Calculated properties

SrCaCl4 in P4/mmm was studied in DSH, where its theoretical energy band gap equals 8.0 eV.

Within PBEsol+DMFT, Ba2CoPdN in P4/mmm is found to have a theoretical energy band gap of 0.0 eV.

Within HSEsol, Cs2Te5 in C2/m is found to have a theoretical energy band gap of 1.1 eV.

Within DFT-r2SCAN, cubic perovskite CsHgF3 in Pm-3m (-3.6% biaxial strain in (111), no Poisson relaxation) (remark: doubtful) is found to have a theoretical energy band gap of 1.2 eV.

Within DFT-HSE06, GaAlB2N4 in R3m (+1% biaxial strain in (0001), no Poisson relaxation) is found to have a theoretical energy band gap of 4.1 eV.

ScSbO4 in Cmmm (at the lattice parameters of ScBiO4) was studied in DSH, where its theoretical energy band gap equals 3.7 eV.

Within DFT-HSE06, Rb4HCl3 in Pm-3m is found to have a theoretical energy band gap of 4.3 eV.

Ga2AlPAs2 in Cm was studied in PBE0, where its theoretical energy band gap equals 2.7 eV.

Within WC, RhGe2 in Fm-3m (on the lattice of RhSn2) is found to have a theoretical energy band gap of 0.0 eV.

NaZnAsO4 in I-4 was studied in DFT-HSE06, where its theoretical energy band gap equals 5.0 eV.

Within DFT-HSE06, delafossite AgAlO2 in R-3m is found to have a theoretical energy band gap of 2.8 eV. Measurements on AgAlO2 (R-3m) find a band gap of 3.2 eV (3-layer polytype, powder, diffuse reflectance).

BaSrAu4Ag2Zn4 in C2/m (under an applied pressure of 3 GPa) was studied in DFT-HSE06, where its theoretical energy band gap equals 0.0 eV.